Simulation summary

## ZrSi2O6 (space group C2, no. 5), -2% [100] uniaxial strain
GLLB-SC results
remark: doubtful
orientationally averaged effective hole mass (harmonic average): 5.136 m₀

## AuSi4 (space group Ccce), at 5 GPa
PET-OMat-S (machine-learned potential) results
average volume per atom: 15.7 A^3/atom

## β-silver orthovanadate
PBE+rVV10L results
computed direct band gap: 0.717 eV

## 1T-PtS2 (space group P-3m1), -2.4% biaxial strain in the (0001) plane
rev-vdW-DF2 results
E_strain: 13.68 meV atom⁻¹
average in-plane normal stress (+ tensile, − compressive): -4.898 GPa

## ordered Ga0.5Al0.5Sb0.25As0.75 (space group Amm2, no. 38), +1.5% [010] uniaxial strain
BLYP+D3(BJ) results
average volume per atom: 24.7 A^3/atom

## t-tellurium, +2% biaxial strain in (0001), no Poisson relaxation
PBE+D4 results
remark: without LO-TO splitting
ω_max(Γ): 136 cm⁻¹
experiment: unstrained Te (trigonal, P3121): highest zone-centre phonon = 140 cm⁻¹ (300 K, Raman scattering)

## CoNiCuAl3 (space group Cmcm, no. 63), under 9 GPa
DFT-r2SCAN results
computed bandgap energy: 0.00 eV

## GaAl4P5 (space group Cm)
MACE-MPA-0 (machine-learned potential) results
average volume per atom: 20.7 A^3/atom

## HfSiC2 (space group R3m, no. 160), under 9 GPa
GW (G0W0 from PBE) results
computed direct band gap: 1.650 eV

## SnGeSeTe, sheet, +2% uniaxial strain along a shortest lattice vector
rev-vdW-DF2 results
remark: doubtful
electron affinity (EA): 4.33 eV

## ordered Sn0.5Ge0.5SSe, isolated sheet
HSE06@PBE results
computed direct band gap: 1.072 eV

## SnSiO4 (space group Cmmm)
DFT-PBEsol results
enthalpy of formation: -2.13 eV atom⁻¹

## Ba2SnPbO6 (space group P4/mmm, no. 123)
BLYP results
enthalpy of formation: -1.96 eV atom⁻¹

## Nb2C (diniobium carbide) (space group Pbcn, no. 60), at the lattice parameters of Mo2C
DFT-PBE results
average nearest-neighbor distance: 2.103 Å
average distance from the Nb site to its 3 nearest neighbors: 2.120 Å

## Au2SiPSb (space group Amm2)
DFT-PBEsol results
density of states within about 0.2 eV of the Fermi energy: 0.388 states/eV per atom

## Cs3CoBr5 (space group I4/mcm)
DFT-r2SCAN results
orientationally averaged effective hole mass (harmonic average): 5.717 m₀
highest spin moment of any atom: 2.539 μB